Calculations on the neutral La_In defect in In2La6O in No. 225 (36-atom cell) with DFT (r2SCAN) yield an average displacement of first-nearest-neighbor atoms away from the defect site of 0.016 Å and a maximum host-atom displacement of 0.164 Å.

Calculations on TiZnO3(110) surface in No. 2 (11.7 Å film) with DFT (PBEsol) yield an E_vac − E_CBM of 3.09 eV.

Calculations on Zn6AuCu2Ta3 in No. 65 with HSE12s+SOC yield an average DOS within approximately ±0.4 eV of the Fermi level of 0.300 states/eV per atom.

Calculations on Hf3Se in No. 63 with DFT (PBEsol) yield an average DOS within approximately ±0.2 eV of the Fermi level of 0.601 states/eV per atom, a polycrystalline shear modulus in the Voigt-Reuss-Hill approximation of 52.62 GPa, a Young's modulus (Voigt–Reuss–Hill average) of 139.3 GPa, a Poisson's ratio (Voigt–Reuss–Hill average) of 0.324, a longitudinal sound velocity vl (polycrystalline) of 3.923 km/s and a polycrystalline transverse sound velocity of 2.003 km/s.

Calculations on VMgN2(11-20) surface in No. 166 (8.7 Å film) with hybrid DFT (HSE06) (remark: doubtful: it includes the strain energy of another functional's geometry) yield a surface energy σ of 2.07 J m⁻².

With HSE12, we obtain for the (110) surface of CoCr2Te4 in C2/m (11.2 Å film) an average DOS within approximately ±0.2 eV of the Fermi level of 0.246 states/eV per atom, a spin polarisation near the Fermi level of 47.06 % and a highest spin moment of any atom of 3.704 Bohr magnetons.

With HISS, we obtain for the (010) surface of CuNiSbS3 in P212121 (11.1 Å film) a theoretical minimum direct band gap of 1.686 eV.

Calculations on Ti substituting for Zr (site 2 of 3) in Zr2S3 in P-31c (1 in 16) with DFT (PBEsol) yield a substitution energy of 0.30 eV.

Calculations on the P_N defect in baddeleyite-type TaNO (1 in 16) with hybrid DFT (HSE06) yield a theoretical width of the largest electronic gap close to EF of 2.207 eV and a theoretical occupied-unoccupied gap of 2.207 eV. Experiment gives undoped TaNO (P21/c) a band gap of 2.25 eV (powder, optical).

With DFT (PBEsol), we obtain for a neutral O interstitial in Sc2Ir2O7 in Fd-3m (44-atom cell, from the pure elements) an energy of formation of 1.03 eV.

With DFT (PBEsol), we obtain for Pb substituting for Al (site 2 of 3) in Ga5Al3As8 in R3m (1 in 9) (remark: doubtful) a total magnetization of the cell of 0.373 Bohr magnetons and a highest spin moment of any atom of 0.044 Bohr magnetons.

Calculations on Sn5AuP4(110) surface in No. 139 (11.1 Å film) with DFT (PBEsol) yield a surface energy σ of 0.49 J m⁻².

Calculations on AuAg3K4C8 in No. 69 with hybrid DFT (HSE06) yield an average distance d_avg from Au to the 2 nearest atoms of 1.966 Å.

Calculations on MoWTa3(110) surface in No. 12 (8.6 Å film) with DFT (PBEsol) yield a theoretical energy gap of 0.00 eV.

With r2SCAN+SOC, we obtain for Cu4Au3Rh(100) surface in No. 12 (10.0 Å film) a work function Φ of 4.94 eV.

With DFT (r2SCAN), we obtain for RhYMg in No. 62 a cell length a of 7.057 Å, a cell length b of 4.093 Å, a lattice parameter c of 8.537 Å, a theoretical density of 5.821 g cm⁻³, a ⟨dNN⟩ of 2.782 Å and a minimum interatomic distance of 2.719 Å.

Calculations on the Ge_Sn defect (site 2 of 3) in Sn3Cu2Au in No. 164 (1 in 18) with hybrid DFT (HSE06) yield a substitution energy of 0.48 eV.

With hybrid DFT (HSE06), we obtain for NbFr2SeBr5(100) surface in No. 107 (11.3 Å film) a theoretical minimum direct band gap of 2.413 eV.

With DFT (r2SCAN), we obtain for NiInGe in No. 216 a formation energy of -0.13 eV per atom.

Calculations on ZnCu2SiS3Te(010) surface in No. 8 (7.5 Å film) with hybrid DFT (HSE06) yield a surface energy σ of 0.36 J m⁻².

With HISS+SOC, we obtain for Hf2S(11-20) surface in No. 164 (5.1 Å film) (remark: doubtful: it includes the strain energy of another functional's geometry) a surface energy σ of 1.97 J m⁻².

Calculations on the neutral V_Al defect in NbAlSr2O6 in No. 87 (40-atom cell, from the pure elements) with rMS-RPBEl (remark: doubtful: it includes the strain energy of another functional's geometry) yield an energy of formation of 12.35 eV.

With BEEF-vdW, we obtain for the Ca_La defect in GaIr4La2Si3 in No. 21 (1 in 6) an average DOS within approximately ±0.4 eV of the Fermi level of 0.522 states/eV per atom.

Calculations on Cd3O2S(010) surface in No. 9 (11.3 Å film) with r2SCAN+rVV10 (remark: doubtful: it includes the strain energy of another functional's geometry) yield a surface energy σ of 0.77 J m⁻².

With hybrid DFT (HSE06), we obtain for the (010) surface of Ti6MoCo5 in Cmmm (12.5 Å film) an average DOS within approximately ±0.2 eV of the Fermi level of 0.398 states/eV per atom.

With DFT (PBEsol), we obtain for the (11-20) surface of V2CGe in R3m (5.9 Å film) a surface energy σ of 2.77 J m⁻².

Calculations on the (111) surface of DyAl3 in Pm-3m (4.9 Å film) with DFT (PBEsol) yield a surface energy σ of 1.38 J m⁻².

Calculations on GaPtCoTi(100) surface in No. 119 (3.9 Å film) with DFT (r2SCAN) yield a surface energy σ of 2.11 J m⁻².

Calculations on the neutral v_O defect (site 2 of 4) in IrV2WO8 in No. 44 (36-atom cell) with DFT (r2SCAN) yield an average displacement of first-nearest-neighbor atoms away from the defect site of -0.086 Å and a maximum host-atom displacement of 0.393 Å.

With DFT (r2SCAN), we obtain for the neutral Y_W defect in WY3O7 in No. 20 (44-atom cell, from the pure elements) an energy of formation of -5.51 eV.

Calculations on a (001) film of Al3Mn4 (about 10 Å thick ({100} on the underlying cubic axes), with Cd for the outermost Al) with TASK yield a net magnetic moment μ of 1.88 μB/atom.

Calculations on NiBa3O4 in No. 167 with PET-OMat-S (machine-learned potential) yield a volume per atom of 19.2 Å³/atom.